PBE+SOC run on MgCdTe₂ [#156], (0001)-plane biaxial strain: +1.5%, cell clamped out of plane finished: mean electron mass = 0.11 electron masses
MACE-MPA-0 (machine-learned potential) run on CaZnO₂ [#65] finished: energy of formation = -2.22 eV per atom
GGA-PBEsol run on MgZn₂O₃ [#156], P3m1-ordered, unlike-pair fraction 33% finished: lattice constant a = 3.256 Å, lattice constant c = 15.50 Å, density = 4.739 g/cm³, mean distance to the nearest neighbour = 1.973 Å
MACE-MPA-0+D3(BJ) (machine-learned potential) run on AuAgO8Cl2 [R3m] finished: volume = 18.9 Å³ per atom
GGA-PBEsol run on AuAgPb₂ [#225] finished: lowest optical phonon at the zone centre (negative if imaginary) = 52.53 cm⁻¹
PET-MAD-S 1.6 (machine-learned potential) run on Ga₃BSb₄ [#156] finished: volume = 26.0 Å³ per atom
GGA-PBE run on Hf₃ZrSi₄S₄ [#107], biaxially strained by -1.6% in the (100) plane finished: mean in-plane stress, positive in tension = -4.961 GPa
GGA-PBE run on rock-salt ScN [Fm-3m], -1.2% uniaxial strain along [110] finished: density of states within about 0.2 eV of the Fermi level = 0.025 states/eV per atom
GGA-PBE run on body-centered cubic tungsten, biaxially strained by +1.5% in the (110) plane finished: calculated band gap = 0.00 eV [measured: unstrained W (Im-3m): band gap 0 eV (a metal, no gap)]
HSEsol run on wurtzite InN [P63mc] finished: calculated smallest direct gap = 0.524 eV [measured: band gap 0.7 eV (wurtzite, 298 K, approximate)]
GGA-PBE run on Bi₂Te₂S, 2D sheet, ε = +3.6% along the shortest lattice translation, zero transverse strain (remark: without LO-TO splitting) finished: top optical phonon = 210 cm⁻¹
GGA-PBEsol run on Ta2VN3 [P3] finished: calculated band gap = 0.00 eV
PET-MAD-S 1.6 (machine-learned potential) run on ZnSnO₃ (zinc metastannate) [#12], at a pressure of 3 GPa finished: volume = 11.9 Å³ per atom
WC run on Al3AsSb2 [I-4m2] finished: mean electron mass = 0.13 electron masses
MACE-MPA-0 (machine-learned potential) run on Bi₂O₂Se (bismuth oxyselenide) [#139], biaxially strained by -0.8% in the (001) plane finished: volume = 18.9 Å³ per atom [measured: unstrained Bi2O2Se (I4/mmm): volume 18.49 Å³/atom (diffraction)]
HSE06 hybrid DFT run on BN (boron nitride), 2D sheet finished: calculated smallest direct gap = 6.131 eV